DFT (PBEsol) predicts that Ag6CuNi3Ru6 (Fmm2) (+6.75% shear, axes [001] and [100]) has a theoretical bandgap energy of 0.00 eV.

DFT (r2SCAN) predicts that LaZrPd6 (P4/mmm) (-0.75% uniaxial strain along [100]) has a theoretical bandgap energy of 0.00 eV.

DFT (PBEsol) gives Cd3S2Se (P63mc) (under 2 GPa) a theoretical bandgap energy of 0.77 eV.

hybrid DFT (HSE06) gives MoPt2 (Immm) ((010) plane strained biaxially by +2%, remaining dimensions unchanged) a theoretical bandgap energy of 0.00 eV.

BEEF-vdW predicts that M'-lutetium tantalate (P2/c) (ε_biax = -1% in the (100) plane) has a theoretical bandgap energy of 4.13 eV.

mBJ gives MgZnSn2As4 (Aem2) a theoretical bandgap energy of 0.55 eV.

HISS gives Al10Co2NbTaTi2 (I4/mmm) a theoretical bandgap energy of 0.00 eV.

HSE12 gives CdSTe2Zn2 (C222) (ε_biax = -2% in the (001) plane) a theoretical bandgap energy of 0.91 eV.

r2SCAN0 gives Mg2O3Zn (P21/m) a theoretical bandgap energy of 4.87 eV.

hybrid DFT (HSE06) gives Hg3MgS4 (Amm2) (+1.2% shear strain between [001] and [010]) a theoretical bandgap energy of 1.12 eV.

HSE12s predicts that Co3FeSi2 (C2/m) (under 7.5 GPa) has a theoretical bandgap energy of 0.00 eV.

OFR2 predicts that Br7STa3 (Cm) (under uniaxial strain of +3% in the [010] direction) has a theoretical bandgap energy of 0.86 eV.

hybrid DFT (HSE06) predicts that SSeW (P-6m2) (ε_biax = +0.5% in the (0001) plane) has a theoretical bandgap energy of 1.04 eV. Measurements on SSeW (P3m1) find an optical gap of 1.9 eV (film, 1 layer, 0 K, photoluminescence).

hybrid DFT (HSE06) gives S6SeTa2TeTi2 (Cm) a theoretical bandgap energy of 0.00 eV.

DFT (PBEsol) predicts that Cd4STe3 (P3m1) has a theoretical bandgap energy of 0.19 eV.

DFT (PBEsol) gives F5FrKMn (Pmmm) a theoretical bandgap energy of 1.05 eV.

DFT (LDA) predicts that SrMnSb2 (P4/nmm) (+1.5% biaxial strain in the (001) plane, other dimensions held) has a theoretical bandgap energy of 0.00 eV.

DFT (LDA) gives CTe2 (P42/mnm) (at 8 GPa) a theoretical bandgap energy of 0.00 eV.

M06-2X predicts that 2H-CuO2Sc (P63/mmc) (remark: doubtful: the step to a band edge, which was taken from another method's bands, may not hold here) has a theoretical bandgap energy of 6.99 eV. As measured, CuO2Sc (phase not stated) has an optical gap of 3.3 eV.

DFT (PBEsol) predicts that Ca2O10Sb2U (C2/m) has a theoretical bandgap energy of 2.24 eV.

DD-r2SCANH gives reidite (ZrSiO4) (I41/a) (at 8 GPa) a theoretical bandgap energy of 7.04 eV. As measured, ZrSiO4 (body-centred tetragonal, I41/amd) at ambient pressure has a band gap of 6.5 eV (approximate experimental value).

HSE03 predicts that cesium cobalt trichloride (P63/mmc) ((0001) plane strained biaxially by +2.25%, remaining dimensions unchanged) has a theoretical bandgap energy of 2.95 eV.

r2SCAN+rVV10 gives Bi2Ge2S2Te3 (R3m) (ε_biax = -0.8% in the (0001) plane) a theoretical bandgap energy of 0.58 eV.

hybrid DFT (HSE06) gives zircon lutetium orthovanadate (under uniaxial strain of -0.5% in the [110] direction) a theoretical bandgap energy of 4.44 eV. Experimentally, unstrained LuVO4 (I41/amd) has a band gap of 3.8 eV (single crystal).